DFT results

mBEEF gives hexagonal Mg₆MnAs₂ (P6̄2c) (remark: not the ground state; doubtful: it includes the strain energy of another functional's geometry) a ΔH_f of -0.16 eV atom⁻¹. SevenNet-l3i5 (machine-learned potential) gives KZr3O6 (Cm) a lowest ω_opt(Γ) (< 0 if imaginary) of 76.64 cm⁻¹. CAM-B3LYP gives tetragonal Hf₂Pd₂GaBi (P4̄m2) a theoretical direct band gap of 2.498 eV. MACE-MPA-0 (machine-learned potential) gives rhombohedral KGdSSe (R3m) a ΔH_f of -1.83 eV atom⁻¹. MACE-MPA-0 (machine-learned potential) predicts that trigonal BaRhWO₆ (P312) has a K_0 of 74 GPa. SevenNet-0 (machine-learned potential) gives Hf3ZrNi4Ga2Sb2 (C2) (+1.2% uniaxial strain along [001]) an energy relative to the unstrained structure of 1.059 meV per atom and a stress along the uniaxial loading direction (positive for tension) of 1.503 GPa. DFT (LDA) predicts that tetragonal Cd₂GeSiAs₄ (I4̄2m) (remark: doubtful: it includes the strain energy of another functional's geometry) has a ΔH_f of 0.01 eV atom⁻¹. DFT (LDA) gives AgMgInTe3 (Cm) a ΔH_f of -0.34 eV atom⁻¹. rVV10 gives triclinic C₄Cl₄S₃ (P1̄) (-0.75% (001) biaxial strain) a theoretical direct band gap of 1.563 eV. LDA (VWN) gives hexagonal CuFeO₂ (P6₃/mmc) (moments aligned in the same direction) a highest spin magnetic moment among all atomic sites of 0.990 μB. As measured, CuFeO2 (R-3m) has an ordered moment of 4.4 μB (for Fe, by neutron diffraction). DFT-r2SCAN predicts that rhombohedral MnIn₂AlO₆ (R3) has a mean atomic volume of 10.8 A^3/atom. DFT-PBEsol predicts that delta-VPO₅ (uniaxial strain ε = -1% along [001]) has an average electron effective mass of 2.42 m_e. vdW-DF3-opt1 predicts that ZnNiN (P4/mmm) has a mean atomic volume of 10.9 A^3/atom. OFR2 predicts that trigonal Pb₃Cd₃S₂Se₄ (P3̄m1) has an average electron effective mass of 0.19 m_e. DFT-r2SCAN gives orthorhombic Sr₂Cu₃O₅ (Cmmm) (uniaxial strain ε = +0.8% along [100]) a N(E) within ~0.2 eV of E_F of 0.313 states/eV per atom, an energy relative to the unstrained structure of 0.467 meV per atom and a stress along the uniaxial loading direction (positive for tension) of 1.502 GPa. DFT-PBEsol gives cubic Ba₂FeH₆ (Fm3̄m) an orientationally averaged effective hole mass (harmonic average) of 6.380 m_e, a modulus of rigidity (Hill average) of 21.71 GPa, an aggregate Young's modulus Y (VRH) of 56.45 GPa, a stiffness matrix element C11 of 87.75 GPa and a stiffness matrix element C12 of 26.58 GPa. DFT-PBEsol gives cubic TaMoW₂ (Fm3̄m) a Poisson's ratio from the Hill-averaged bulk and shear moduli of 0.308, a polycrystalline longitudinal sound velocity of 5.201 km s⁻¹, a polycrystalline shear wave velocity of 2.737 km s⁻¹ and a Debye temperature from elastic constants of 361.9 K. LAK predicts that monoclinic NaGaHfTe₄ (Cm) (remark: doubtful: it includes the strain energy of another functional's geometry) has a ΔH_f of -0.65 eV atom⁻¹. PBEsol+DMFT gives monoclinic Ta₄CoAl₃ (Cm) a largest local d moment surviving at long times in the paramagnet of 0.604 μB, an instantaneous d-shell moment (maximum over sites) of 1.559 μB and a mass enhancement m*/m of 1.339. SevenNet-l3i5 (machine-learned potential) predicts that orthorhombic FeCo₄Pt₆Cu (Pmm2) (remark: without LO-TO splitting) has a highest-frequency Γ mode without LO–TO splitting of 296 cm⁻¹. DFT-r2SCAN predicts that orthorhombic TaCoNi₂ (Amm2) (+3% (001) biaxial strain) has a mean atomic volume of 12.3 A^3/atom. PET-OMat-S (machine-learned potential) predicts that tetragonal CdBe₄S₂Se₃ (I4̄m2) has a lowest ω_opt(Γ) (< 0 if imaginary) of 50.57 cm⁻¹. OFR2 gives monoclinic Ag₂HgSnSTe₃ (Cm) (-1.6% (010) biaxial strain) a theoretical direct band gap of 0.234 eV. PET-OMAD-S (machine-learned potential) gives trigonal Al₃PAs₂ (P3̄m1) a modulus of rigidity (Hill average) of 40.06 GPa, an aggregate Young's modulus Y (VRH) of 105.3 GPa, a stiffness matrix element C11 of 142.0 GPa, a stiffness matrix element C12 of 61.67 GPa, a stiffness matrix element C13 of 76.71 GPa and a stiffness matrix element C33 of 136.2 GPa.